Simulation summary

As measured, KCrS2 (R-3m) has an ordered moment of 3.04 μB (for Cr, powder neutron diffraction). O3-KCrS2 (antiferromagnetic order between adjacent (0001) planes) was studied in DFT (PBE), where its maximum local spin moment equals 2.952 μB and its energy difference ΔE relative to the ferromagnetically initialised solution equals 0.01 meV per Cr atom.
Within DFT-LDA, Sn3Si (space group P-4m2, tetragonal) (ε_biax = -3% in the (100) plane) is found to have a strain-induced change in total energy of 18.04 meV/atom and an average of the two in-plane principal stresses (tension taken as positive) of -3.028 GPa.
Within DFT (PBE), Tm2MnC4 (space group Ibam, orthorhombic) is found to have a formation energy of -0.29 eV/atom.
In experiments on unstrained Si3N4 (P63/m), the volume is 10.42 Å³/atom (diffraction). Within PET-OMAD-S+D3(BJ) (machine-learned potential), willemite-II Si3N4 (ε_biax = -1.5% in the (110) plane) is found to have a volume per atom of 9.3 Å³ per atom.
Experiment gives MoB2 (AlB2 type, P6/mmm) at ambient pressure a density of 7.78 g/cm³ (X-ray density). MoB2 (space group P6_3/mmc, hexagonal) (pressure: 8 GPa) was studied in DFT (PBEsol), where its a equals 2.972 Å, its lattice parameter c equals 13.78 Å, its ρ_calc equals 7.405 g cm⁻³, its ⟨dNN⟩ equals 1.914 Å, its shortest B–X distance (X in the first shell) equals 1.716 Å and its maximum first-shell bond length around boron equals 1.830 Å.
PbSiN2 (space group P3m1, trigonal) (ε_biax = +1% in the (0001) plane) was studied in PBE+rVV10L, where its hole effective mass (harmonic mean over directions) equals 0.449 m0.
Within DFT (PBEsol), a two-dimensional crystal of CoCrCl6 is found to have an electron affinity of 5.34 eV.
Pt2Cu3Al5 (space group P4/mmm) (-1.5% biaxial strain in the (001) plane) was studied in PET-OMat-S (machine-learned potential), where its strain-induced change in total energy equals 2.071 meV/atom and its average of the two in-plane principal stresses (tension taken as positive) equals -1.478 GPa.
Within DFT (PBE), PbPdO2 (space group Imma) is found to have a formation energy of -0.78 eV/atom.
Within PET-OMAD-S (machine-learned potential), Nb3Mo3PtAl (space group R3, rhombohedral) (+1% uniaxial strain parallel to [0001]) is found to have a volume per atom of 16.0 Å³ per atom.
Measurements on unstrained LaAg2In (Fm-3m) find a volume of 22.90 Å³/atom (diffraction). L21 LaAg2In (ε_biax = +1.5% in the (110) plane) was studied in vdW-DF-C09, where its volume per atom equals 22.9 Å³ per atom.
Within DFT-LDA, Ga2PAs (space group P3m1, trigonal) (under biaxial strain of +3% in the (0001) plane, other dimensions fixed) is found to have a strain-induced change in total energy of 22.40 meV/atom and an average of the two in-plane principal stresses (tension taken as positive) of 5.333 GPa.
Within r2SCAN meta-GGA, LaYSc2O6 (space group I-42m) is found to have a calculated lowest direct band-gap energy E_dir of 3.758 eV.
Experimentally, CO2 (Pa-3) has a volume of 14.82 Å³/atom (150 K, diffraction). Within DFT-LDA, CO2 (space group Fm-3m, cubic) is found to have a volume per atom of 7.0 Å³ per atom.
Experiment gives Nb (Im-3m) a bulk modulus of 170 GPa (bcc). Within WC, Nb (space group Im-3m) is found to have a bulk modulus B0 of 181 GPa.
Within r2SCAN+D3(BJ), CdAl2SnO6 (space group P-3m1, trigonal) (ε_biax = +1.5% in the (0001) plane) is found to have a softest optical mode frequency at q = 0 (negative if unstable) of 69.55 cm^-1.
Within AM05, CoFe2 (space group Fmmm, orthorhombic) is found to have a net magnetic moment μ of 2.24 μB/atom.
Within DFT (PBE), Sc3InN4 (space group C2/m, monoclinic) (remark: without LO-TO splitting) is found to have a highest Γ-point phonon frequency of 596 cm^-1.
In2PN (space group P-4m2) was studied in HSE06 hybrid DFT, where its calculated energy band gap equals 0.00 eV.
TaNb3CB3 (space group R3m, rhombohedral) was studied in DFT (PBE), where its formation energy equals -0.62 eV/atom.
Within DFT (PBE), Mn2FeNi (space group P4/mmm) (+0.5% biaxial strain in the (100) plane) (remark: doubtful) is found to have a volume per atom of 10.6 Å³ per atom.
Zr2AlC MAX phase (space group P63/mmc) was studied in PET-MAD-S 1.6 (machine-learned potential), where its volume per atom equals 17.4 Å³ per atom.
BaSrHfTiO6 (space group F-43m) (at 5 GPa) was studied in DFT (PBEsol), where its volume per atom equals 12.8 Å³ per atom.
Ti8Si7Ge (space group P2/m) (+1.2% uniaxial strain along [100]) was studied in DFT (PBE), where its a equals 4.292 Å, its b equals 7.301 Å, its lattice parameter c equals 7.619 Å, its ρ_calc equals 4.544 g cm⁻³, its ⟨dNN⟩ equals 2.625 Å and its shortest Si–X distance (X in the first shell) equals 2.607 Å.
Mg2Zn3O5 (space group R3m) (+2.4% biaxial strain in the (0001) plane) was studied in rigid-ion Morse (force field), where its strain-induced change in total energy equals 9.812 meV/atom and its average of the two in-plane principal stresses (tension taken as positive) equals 5.415 GPa.
BaSrZr2O6 (space group R3m, rhombohedral) (ε_biax = +0.75% in the (0001) plane) was studied in DFT (PBEsol), where its CBM effective mass equals 0.76 m0.
Within MACE-MPA-0 (machine-learned potential), Fe4Co3Ni (space group P4/mmm, tetragonal) (+1% uniaxial strain parallel to [110]) is found to have a volume per atom of 11.7 Å³ per atom.
ScAuGa (space group P63mc) (+1.6% biaxial strain in the (0001) plane) was studied in DFT (PBE), where its lattice strain Δd/d0 of the (0001) planes equals -2.009 %.
Within DFT (PBE), Fe2GaSb (space group P2_1, monoclinic) (ε_biax = -0.8% in the (001) plane) is found to have a DOS within ~0.2 eV of EF of 0.950 states/eV per atom, a spin polarization P close to the Fermi level of -52.35 %, a maximum local spin moment of 1.816 μB, a strain-induced change in total energy of 1.228 meV/atom and an average of the two in-plane principal stresses (tension taken as positive) of -1.496 GPa.
Within EAM (force field), Fe9CoPtPd (space group Pm) (+1.6% uniaxial strain along [001], other dimensions held) is found to have a strain-induced change in total energy of 2.856 meV/atom and a uniaxial normal stress (compression negative) of 4.727 GPa.
Within SevenNet-l3i5 (machine-learned potential), WTaCuAl5 (space group P4/mmm, tetragonal) is found to have an elastic constant C11 of 169.2 GPa, an elastic constant C12 of 172.4 GPa, an elastic constant C13 of 92.64 GPa, an elastic constant C33 of 228.8 GPa and an elastic constant C44 of 55.42 GPa.
Within HSE03, a two-dimensional crystal of InSbSTe2 (cell parameters taken from BiSbSTe2) is found to have a calculated lowest direct band-gap energy E_dir of 1.294 eV.